{"compound": "B1 PbTe(001) surface", "system": "12.9 Å thick film", "lab value": "PbTe (Fm-3m): ionisation energy = 5 eV (sum of gap and electron affinity)", "method": "HSEsol", "remark": "doubtful: the k-points may have missed a band edge, or a crossing of bands", "valence band maximum below the vacuum level [eV]": 5.02}
{"compound": "rutile SnO₂(100) surface", "space_group": "P4₂/mnm, tetragonal", "system": "7.2 Å thick film", "lab value": "SnO2 (P42/mnm): electron affinity = 4.8 eV", "method": "DFT-PBE", "electron affinity χ [eV]": 6.38}
{"compound": "PbFBr", "space_group": "P4/nmm", "system": "I substituting for Br, 1 in 8", "method": "WC", "remark": "doubtful: it includes the strain energy of another functional's geometry", "substitution energy E_sub [eV]": 0.55}
{"compound": "Li2TaNbO6", "space_group": "R3", "system": "neutral Li-on-Nb antisite, 40-atom cell", "method": "PW91", "total magnetization of the cell [μB]": 4, "highest spin magnetic moment among all atomic sites [μB]": 0.848}
{"compound": "Cd", "system": "(001) film, about 11 Å thick, with Mn for the outermost Cd", "method": "DFT-PBE", "mean nearest-neighbour distance [Å]": 2.899, "thickness excluding van der Waals radii [Å]": 7.761, "nearest-neighbor distance between a substituted site and the rest of the film [Å]": 2.844}
{"compound": "CuZnSTe", "space_group": "R3m, rhombohedral", "method": "WC", "near-Fermi-level density of states (DOS, window half-width ≈ 0.4 eV) [states/eV per atom]": 0.385}
{"compound": "rock-salt TiC", "space_group": "Fm-3m", "system": "(001) surface, 12.9 Å film", "lab value": "TiC (Fm-3m): mean surface energy = 1.19 J/m² (polycrystal)", "method": "SevenNet-0 (machine-learned potential)", "surface energy σ [J m⁻²]": 1.94}
{"compound": "Au₃CuSn₄", "space_group": "P-3m1, trigonal", "system": "As-on-Sn substitution (As_Sn) (next to 3 Au and 3 Cu), on 1 of 16 sublattice sites", "method": "PBE+D3(BJ)", "near-Fermi-level density of states (DOS, window half-width ≈ 0.4 eV) [states/eV per atom]": 0.361}
{"compound": "ordered InP₀.₅As₀.₅", "space_group": "P-4m2, tetragonal", "system": "Cd-on-In substitution (Cd_In), 25% Cd doping", "method": "DFT-PBEsol", "a-axis length [Å]": 4.186, "c [Å]": 6.054, "mean distance between the dopant and its 4 nearest neighbours [Å]": 2.580, "relative change in volume per atom [%]": -0.969}
{"compound": "SiC", "space_group": "I-4m2, tetragonal", "system": "Bi-on-Si substitution (Bi_Si), doped at 1 in 16, biaxially strained by +0.5% in the (001) plane", "method": "SevenNet-0+D3(BJ) (machine-learned potential)", "substitution energy E_sub [eV]": 4.88}
{"compound": "Hf₂Ta₃C₅", "space_group": "Immm, orthorhombic", "system": "neutral Hf vacancy defect (Vac_Hf), periodic cell with 30 atoms", "method": "DFT-PBEsol", "mean radial displacement of the defect's first coordination shell (positive outward) [Å]": 0.054, "maximum displacement of a host atom from its unrelaxed position [Å]": 0.088}
{"compound": "CrF₂(001) surface", "space_group": "P2₁/c, monoclinic", "system": "4.7 Å thick film", "method": "DFT-PBE", "magnetization M [μB per atom]": 1.33}
{"compound": "Rb₂PtS₂(100) surface", "space_group": "Immm, orthorhombic", "system": "3.7 Å thick film", "method": "DFT-PBE", "vacuum work function [eV]": 3.08}
{"compound": "ordered AlSb₀.₅As₀.₅", "space_group": "P4mm, tetragonal", "system": "freestanding sheet, 3-layer slab", "method": "DFT (LDA)", "near-Fermi-level density of states (DOS, window half-width ≈ 0.2 eV) [states/eV per atom]": 0.088}
{"compound": "cubic Nb₃Sn", "system": "Bi-on-Sn substitution (Bi_Sn), on 1 of 8 sublattice sites", "method": "DFT (LDA)", "remark": "doubtful: it includes the strain energy of another functional's geometry", "substitution energy E_sub [eV]": 0.83}
{"compound": "Rb2PtI6", "space_group": "Fm-3m", "system": "(111) surface, 12.9 Å film", "method": "DFT (LDA)", "electron affinity χ [eV]": 5.06}
{"compound": "rutile CrO₂", "system": "neutral Cr vacancy defect (Vac_Cr), supercell size: 24 atoms, chemical potential limit: O-rich", "method": "DFT-PBEsol", "energy of formation [eV]": 0.37}
{"compound": "vacancy-ordered double perovskite Cs2SnBr6", "space_group": "Fm-3m", "system": "(111) surface, 6.2 Å film", "method": "DFT-PBEsol", "electron affinity χ [eV]": 4.53}
{"compound": "stishovite (SiO₂)", "system": "(110) slab, 14.8 Å thick film", "lab value": "SiO2 (amorphous): ionisation energy = 9.4 eV", "method": "DFT-r2SCAN", "valence band maximum below the vacuum level [eV]": 8.26}
{"compound": "ZrO2", "space_group": "P42/nmc", "system": "(100) surface, 7.2 Å film", "method": "DFT-HSE06", "valence band maximum below the vacuum level [eV]": 7.05}
{"compound": "hexagonal Ta5Si3", "space_group": "P63/mcm", "system": "neutral Si vacancy, 32-atom cell, Ta-rich", "method": "DFT-PBEsol", "energy of formation [eV]": 2.28}
{"compound": "GaAlWO6", "space_group": "P-421m", "system": "(100) surface, 4.6 Å film", "method": "PBE0@PBE", "electron affinity χ [eV]": 4.28}
{"compound": "W₂B(101) surface", "space_group": "I4/mcm, tetragonal", "system": "9.1 Å thick film", "method": "DFT-PBE", "mean nearest-neighbour distance [Å]": 2.330, "extent of the slab's atomic coordinates along the surface normal [Å]": 7.454, "closest atom–atom distance [Å]": 2.298}
{"compound": "TiSi(010) surface", "space_group": "Cmmm, orthorhombic", "system": "6.3 Å thick film", "method": "WC", "remark": "doubtful: it includes the strain energy of another functional's geometry", "surface energy σ [J m⁻²]": 1.30}
{"compound": "Te₅Se(100) surface", "space_group": "P2, monoclinic", "system": "5.8 Å thick film", "method": "rSCAN", "electron affinity χ [eV]": 4.86}
{"compound": "TlGaSeTe(100) surface", "space_group": "P4/mbm, tetragonal", "system": "8.5 Å thick film", "method": "DFT-PBE", "valence band maximum below the vacuum level [eV]": 5.47}
{"compound": "ScSbSeTe2", "space_group": "R3m", "system": "sheet, 2 layers", "method": "PBE+D3(BJ)", "mean nearest-neighbour distance [Å]": 2.880, "thickness excluding van der Waals radii [Å]": 16.77, "mean layer spacing [Å]": 9.871}
{"compound": "ordered In₀.₇₅Ga₀.₂₅P", "space_group": "P-43m, cubic", "lab value": "In0.75Ga0.25P (P63mc): band gap = 1.6 eV (nanostructure, 10 K, photoluminescence assigned to band-to-band emission)", "method": "HSE06@PBE", "calculated electronic band gap [eV]": 1.55}
{"compound": "Ta₄Co₂N", "space_group": "Fd-3m, cubic", "system": "neutral H at an interstitial site (Hᵢ), 28-atom cell, chemical potentials of the pure elements", "method": "SevenNet-0 (machine-learned potential)", "energy of formation [eV]": -0.56}
{"compound": "C15 MgZn₂", "system": "Sc-on-Mg substitution (Sc_Mg), on 1 of 8 sublattice sites", "method": "DFT-PBEsol", "substitution energy E_sub [eV]": -0.91}
{"compound": "TiNbRu₄Al₂(11-20) surface", "space_group": "R-3m, rhombohedral", "system": "8.6 Å thick film", "method": "DFT-PBEsol", "mean nearest-neighbour distance [Å]": 2.551, "extent of the slab's atomic coordinates along the surface normal [Å]": 6.575, "closest atom–atom distance [Å]": 2.500}
{"compound": "CsICl₂(10-10) surface", "space_group": "R-3m, rhombohedral", "system": "7.2 Å thick film", "method": "DFT-PBEsol", "calculated minimum direct energy gap [eV]": 2.157}